With PET-OMat-S (machine-learned potential), we obtain for monoclinic W₃Ge₂Si₄ (space group No. 8) ((001) in-plane biaxial strain of +1.5%) a volume of 14.5 Å³ per atom.
Calculations on rock-salt LaN (space group Fm-3m) (+3% biaxial strain in the (001) plane) with DFT-r2SCAN yield a volume of 19.3 Å³ per atom. In experiments on unstrained LaN (Fm-3m), the volume is 18.62 Å³/atom (diffraction).
With DFT-PBE, we obtain for cubic ordered SrHf₀.₅Zr₀.₅O₃ (space group No. 225) a volume of 14.4 Å³ per atom.
With SCC-DFTB (tight binding), we obtain for hcp Ag (space group P63/mmc) (-1.5% biaxial strain in the (11-20) plane) a volume of 19.2 Å³ per atom. In experiments on unstrained Ag (P63/mmc), the volume is 17.81 Å³/atom (diffraction).
With DFT-PBEsol, we obtain for orthorhombic ordered Zr₀.₅Ti₀.₅O₂ (space group No. 65) a volume of 11.5 Å³ per atom.
With DFT (LDA), we obtain for hexagonal Pb₃Zn (space group No. 194) a volume of 26.1 Å³ per atom.
Calculations on tetragonal ordered ZnSe₀.₈Te₀.₂ (space group No. 119) with DFT-PBE yield a volume of 24.7 Å³ per atom.
Calculations on GaAl3O6 (space group Cm) with PW91 yield a volume of 10.1 Å³ per atom.
Calculations on cubic ordered Al₀.₇₅In₀.₂₅P (space group No. 215) (under uniaxial strain of +0.5% in the [001] direction) with GFN1-xTB (tight binding) yield a volume of 22.7 Å³ per atom.
With DFT-PBEsol, we obtain for orthorhombic Ti₃NbSi₂Ge₂ (space group No. 47) a volume of 15.2 Å³ per atom.
Calculations on trigonal SiC (space group No. 156) with DFT (LDA) yield a volume of 10.6 Å³ per atom. In experiments on SiC (R3m), the volume is 10.33 Å³/atom (diffraction).
With PET-MAD-S 1.6 (machine-learned potential), we obtain for rhombohedral PbCaF₄ (space group No. 166) ((0001) in-plane biaxial strain of +2%) a volume of 15.8 Å³ per atom.
Calculations on osbornite (TiN) (under uniaxial strain of -0.5% in the [110] direction) with DFT-PBE yield a volume of 9.6 Å³ per atom. In experiments on unstrained TiN (Fm-3m), the volume is 9.49 Å³/atom (diffraction).
Calculations on spinel Rh₂MgO₄ (space group No. 227) with DFT-PBEsol yield a volume of 11.2 Å³ per atom. In experiments on it, the volume is 11.08 Å³/atom (diffraction).
Calculations on rutile SnO₂ (P = 6 GPa) with DFT (LDA) yield a volume of 11.6 Å³ per atom. In the lab, SnO2 (P42/mnm) at ambient pressure shows a volume of 11.92 Å³/atom (diffraction).
Calculations on rutile HfO₂ with WC yield a volume of 12.5 Å³ per atom. In the lab, HfO2 (P21/c) shows a volume of 11.53 Å³/atom (diffraction).
With PW91, we obtain for NbW3 (space group Cmmm) (-3% biaxial strain in the (001) plane) a volume of 16.1 Å³ per atom.
With MACE-MPA-0+D3(BJ) (machine-learned potential), we obtain for monoclinic ordered Ba₀.₅Sr₀.₅Bi₂O₆ (space group No. 10) a volume of 17.2 Å³ per atom.
Calculations on tetragonal ordered Hf₀.₅Zr₀.₅O₂ (space group No. 115) ((100) in-plane biaxial strain of -1.5%) with MACE-MPA-0 (machine-learned potential) yield a volume of 11.3 Å³ per atom.
Calculations on monoclinic Zn₅CdS₃Se₃ (space group No. 8) ((100) in-plane biaxial strain of +3%) with Stillinger-Weber (force field) yield a volume of 23.0 Å³ per atom.
Calculations on orthorhombic Mn₂TmCaO₆ (space group No. 26) with PBE+U yield a volume of 11.1 Å³ per atom.
Calculations on rhombohedral ordered Sc₀.₇₅In₀.₂₅N (space group No. 166) ((0001) in-plane biaxial strain of -3%) with DFT-PBEsol yield a volume of 11.0 Å³ per atom.
Calculations on rhombohedral ordered Si₀.₅Ge₀.₃Sn₀.₂ (space group No. 160) (P = 0.5 GPa) with DFT-PBEsol yield a volume of 23.0 Å³ per atom.
With DFT (LDA), we obtain for CdMgSe2 (space group P3m1) a volume of 26.1 Å³ per atom.